ordered Cd0.6Hg0.4S0.2Te0.8 in R3m; DFT (PBEsol); V/N: 32.3 Å^3/atom
ordered Nb2Se0.25S0.75 in I4mm; GFN1-xTB (tight binding) (remark: doubtful: it relaxed to a cell whose proportions differ from the given one's by over 8%); V/N: 17.0 Å^3/atom
Ca2MgMoO6 in Fm-3m; r2SCANh; V/N: 11.6 Å^3/atom
Mn2Ag2AlS6 in C2/m; DFT (PBEsol); V/N: 19.3 Å^3/atom
CuGa3P2Te2 in P-4m2; PET-MAD-S 1.6+D3(BJ) (machine-learned potential); V/N: 23.2 Å^3/atom
CoGa2 in I4/mmm; MACE-MPA-0 (machine-learned potential); V/N: 15.3 Å^3/atom
ordered MgHf0.5Zr1.5N3 in C2/m; DFT (r2SCAN); V/N: 11.5 Å^3/atom
HfZrNiSi3 in Pm; DFT (PBEsol); V/N: 15.7 Å^3/atom
Rh7Si in Pmm2; DFT (r2SCAN); V/N: 13.6 Å^3/atom
Ra2LaOsO6 in Fm-3m; DFT (PBEsol) (remark: not the ground state); V/N: 15.9 Å^3/atom
Ca2Ag in I4/mmm; DFT (r2SCAN); V/N: 30.8 Å^3/atom
chalcopyrite CuBSe2; PET-MAD-S 1.6 (machine-learned potential); V/N: 16.9 Å^3/atom
Sc4AlInN6 in Cmmm; DFT (r2SCAN); V/N: 11.2 Å^3/atom
BaMgZr2O6 in I-42m; rigid-ion Morse (force field); V/N: 13.6 Å^3/atom
VW7Mo4Pd4 in I4mm; DFT (PBEsol); V/N: 15.1 Å^3/atom
Pd4CuAl3 in P4/mmm; PET-OMAD-S (machine-learned potential); V/N: 13.7 Å^3/atom
SrPbScBiO6 in R3; DFT (r2SCAN); V/N: 14.1 Å^3/atom
YRuSn2 in Cmcm; DFT (PBEsol); V/N: 21.1 Å^3/atom
Ga2In2As3Sb in Cmm2; DFT (PBEsol); V/N: 26.9 Å^3/atom
La4PoTe3 in Pm-3m; DFT (r2SCAN); V/N: 34.9 Å^3/atom
AmP in Fm-3m; DFT-LDA; V/N: 21.6 Å^3/atom [experiment: volume = 23.29 Å³/atom (diffraction)]
HfV3N4 in Pm-3m; r2SCAN+D3(BJ); V/N: 9.4 Å^3/atom
Sr4LiAg3Te4F4 in I-42m; DFT (PBEsol); V/N: 21.7 Å^3/atom
ordered V2Mo0.25W0.75Ni in I4/mmm; r2SCAN+rVV10; V/N: 13.1 Å^3/atom
Al4Sb3P in P-43m; DFT (r2SCAN); V/N: 27.0 Å^3/atom
Cu2GaBS4 in Ama2; DFT (r2SCAN); V/N: 16.3 Å^3/atom
BaCu2Si in C2/m; DFT (r2SCAN); V/N: 21.2 Å^3/atom
FePd8 in I4/mmm; MEAM (force field); V/N: 14.5 Å^3/atom
CrPt3 in P63/mmc; r2SCAN+rVV10; V/N: 14.7 Å^3/atom [experiment: CrPt3 (Pm-3m): volume = 14.52 Å³/atom (diffraction)]
Zn2TeSe in Pmc21; WC; V/N: 24.9 Å^3/atom
Mg6NiO8 in Fm-3m; PBEsol+U; V/N: 9.6 Å^3/atom
IrSn4 in P4/nbm; DFT (r2SCAN); V/N: 23.2 Å^3/atom [experiment: IrSn4 (I41/acd): volume = 22.66 Å³/atom (diffraction)]